Calculated properties

Cs₄RbCuSb₂ in R3̄m, No. 166, ε_[11̄00] = +2%, uniaxial by LDA (remark: doubtful: the gap is so narrow that the bands may be inverted) → hole mass (harmonic mean over directions) 0.824 m_e
Au9InSn2 in P-6m2, -3% biaxial strain in the (0001) plane by LDA → density of states within about 0.4 eV of the Fermi level 0.326 states/eV per atom
Sc₃SnO₂ in P6₃/mmc, No. 194, in the Sc₃SnN₂ lattice by HSE06 → theoretical band gap 0.00 eV
D022 Pd₃In by LDA+SOC → density of states within about 0.2 eV of the Fermi level 0.459 states/eV per atom, mean Fermi velocity 5.666 10⁵ m/s
hexagonal strontium nickelate in P6₃/mmc, No. 194 by PBEsol → mean electron mass 1.22 m_e
Cd7HgS7Se in R3m, +1% uniaxial strain along [0001] by Stillinger-Weber (force field) → energy relative to the unstrained cell 0.808 meV/atom, uniaxial stress, positive in tension 1.033 GPa
MnFe₃PtNi₃ in Cm, No. 8, [010]–[001] shear strain: +3.6% by PBEsol+DMFT (remark: not the ground state) → theoretical band gap 0.00 eV
Co₃Ni₅ in Pmm2, No. 25 by EAM (force field) → bulk modulus 170 GPa
rubidium hexafluorobromate (RbBrF₆) in R3̄m, No. 166 by EV93 → theoretical band gap 3.85 eV
Pd6CoAl2 in Fmmm, +2% biaxial strain in the (001) plane by r2SCAN (remark: doubtful: the cells may be in different spin or electronic states, so their differences needn't come from the stated change) → net moment 0.25 μB/atom
zinc-blende cadmium sulfide in F4̄3m, No. 216 by PBEsol → elastic constant C44 26.53 GPa, Poisson's ratio (Hill average) 0.370, longitudinal speed of sound in a polycrystal 4.203 km/s, transverse speed of sound in a polycrystal 1.911 km/s, elastic Debye temperature 219.9 K; vs lab value: CdS (P63mc): Poisson's ratio 0.364 (isotropic average of measured elastic constants), longitudinal speed of sound 4.5 km/s (single crystal, 300 K, piezoelectrically active mode), Debye temperature 219 K; CdS (hexagonal, class 6mm, P63mc): transverse speed of sound 1800 m/s, or 1.8 km/s (piezoelectrically stiffened shear mode v4D)
TeF6 in Im-3m, at 6 GPa by LDA → elastic constant C11 198.6 GPa, elastic constant C12 12.84 GPa, elastic constant C44 -16.05 GPa
ZnGa₂GeO₆ in R3, No. 146 by sX-LDA → theoretical smallest direct gap 5.061 eV
C₄H₁₀N₂S₄ in P2₁/c, No. 14, [010]–[001] shear strain: +4.5% by r2SCAN+D3(BJ) → energy relative to the unstrained cell 1.301 meV/atom, shear stress 0.749 GPa
Cu₄In₃Sn₃ in P3m1, No. 156 by PET-OMat-S (machine-learned potential) → bulk modulus 65 GPa
CuFeCl3I in P1 by r2SCAN (remark: not the ground state; doubtful) → hole mass (harmonic mean over directions) 1.410 m_e
MgSc₂SnO₆ in P6̄m2, No. 187 by rigid-ion Morse (force field) → elastic constant C11 103.5 GPa, elastic constant C12 318.4 GPa, elastic constant C13 90.34 GPa, elastic constant C33 200.2 GPa, elastic constant C44 53.98 GPa
CoPtNi₂Al₄ in P4mm, No. 99 by r2SCAN → volume 12.3 Å³/atom
Hf₂Cu₂PbSiAs₂ in P4̄m2, No. 115, in the Hf₂Cu₂GeSiAs₂ lattice by PET-OMat-S (machine-learned potential) → shear modulus (Hill average) 66.53 GPa, Young's modulus (Hill average) 175.5 GPa, elastic constant C11 266.7 GPa, elastic constant C12 151.7 GPa, elastic constant C13 108.1 GPa, elastic constant C33 211.0 GPa
NiCuAl₂ in Imm2, No. 44 by EAM (force field) (remark: doubtful: it relaxed to a cell whose proportions differ from the given one's by over 8%) → bulk modulus 73 GPa
CaIn₂GeO₆ in R3̄, No. 148 by r2SCAN → energy of formation -2.12 eV/atom
Mg₃FeO₄ in Cmmm, No. 65 by N12-SX (remark: not the ground state) → theoretical band gap 3.55 eV
Sr₄Te₃ in R3̄m, No. 166, -2.4% strain along [11̄00], no Poisson relaxation by HSE06 → theoretical band gap 0.00 eV
Cu₇Ag₂ in P3̄1m, No. 162 by EAM (force field) → volume 13.2 Å³/atom
Be₂SSe in I4̄2d, No. 122 by PBEsol+D3(BJ) → hole mass (harmonic mean over directions) 0.524 m_e
RbKMgSnTe₄ in P422, No. 89 by PBE0 → theoretical band gap 2.15 eV
ZnSe in P42/mnm, +1.5% biaxial strain in the (100) plane by r2SCAN → hole mass (harmonic mean over directions) 0.377 m_e, energy relative to the unstrained cell 2.594 meV/atom, mean in-plane stress, positive in tension 1.139 GPa; vs lab value: unstrained ZnSe (F-43m): hole mass 0.6 m_e (density-of-states)
Y₂Cu₂Te in P6̄m2, No. 187 by OFR2 → density of states within about 0.2 eV of the Fermi level 0.617 states/eV per atom
rock-salt lead selenide in Fm3̄m, No. 225, pressure: 2 GPa by r2SCAN → lattice constant a 6.106 Å, density 8.351 g/cm³, mean distance to the nearest neighbour 3.053 Å, mean distance from the Pb site to its 6 nearest neighbours 3.053 Å; vs lab value: PbSe (Fm-3m) at ambient pressure: a = 6.13 Å (powder X-ray diffraction), density 8.1 g/cm³ (300 K)
LuIn₂BiTe₄ in P2/m, No. 10 by PBEsol → volume 31.9 Å³/atom
Ru5Al2 in R-3m by r2SCAN → density of states within about 0.2 eV of the Fermi level 0.712 states/eV per atom, spin polarisation near the Fermi level 5.20 %, largest spin moment on one atom 1.507 μB
Zr₂MnIr₂CuAl₂ in P4̄m2, No. 115 by r2SCAN-L (remark: doubtful: it includes the strain energy of another functional's geometry) → energy of formation -0.66 eV/atom